Computed values

At the r2SCAN+U level, Ag$_{3}$Ni$_{2}$F$_{7}$ in Cm shows a D$_{calc}$ of 6.27 g/cm³ and a formation energy with respect to competing phases of 12 meV per atom.
At the r2SCAN meta-GGA level, NaCaScO3 in C2/m shows a D$_{calc}$ of 3.51 g/cm³ and an atomization energy per atom of 5.75 eV atom⁻¹.
Experimentally, Ca2CuO3 (quasi one-dimensional corner-sharing Cu-O chain structure, Immm) has an ordered moment of 0.09 μB (single crystal, for Cu, zero-field muon spin relaxation). According to r2SCAN meta-GGA, Ca$_{2}$CuO$_{3}$ in Pmmm has a site magnetic moment (max.) of 0.48 μB, a saturation magnetisation μ_0M_s of 0.00 T and an energy advantage of parallel spin alignment over the best alternative arrangement of -85 meV per magnetic atom.
According to r2SCAN meta-GGA, SrTc$_{2}$O$_{6}$ in P$\bar{3}$1m has a volume per atom of 13.9 Å³ per atom.
According to r2SCAN meta-GGA, Ta$_{2}$V$_{3}$B$_{4}$ in Immm has an E$_{f}$ of -0.78 eV atom⁻¹.
At the r2SCAN meta-GGA level, SrCuScSe$_{3}$ in P2$_{1}$/m shows a high-frequency dielectric constant ε$_{∞}$ (r2SCAN) of 7.39.
At the DD-r2SCANH with spin-orbit coupling level, cubic Lu$_{2}$Ge$_{2}$O$_{7}$ shows an E$_{g}$^dir − E$_{g}$ (DD-r2SCANH) of 0.19 eV.
At the r2SCAN meta-GGA level, Ta$_{7}$Ni$_{7}$B$_{2}$P$_{5}$ in Amm2 shows a volume per atom of 12.2 Å³ per atom.
At the r2SCAN meta-GGA level, Lu$_{3}$BiO$_{6}$ in R$\bar{3}$ shows an E$_{f}$ of -3.11 eV atom⁻¹.
According to r2SCAN meta-GGA, Sc$_{3}$Ni$_{2}$PdAl$_{3}$ in P$\bar{6}$2m has a volume per atom of 16.4 Å³ per atom.
According to DFT (PBE), HfW$_{8}$Ga in P4mm has an E$_{f}$ of 0.00 eV atom⁻¹.
At the HSE06 hybrid DFT level, K$_{4}$Cu$_{4}$AlF$_{15}$ in Pm shows a volume per atom of 13.8 Å³ per atom.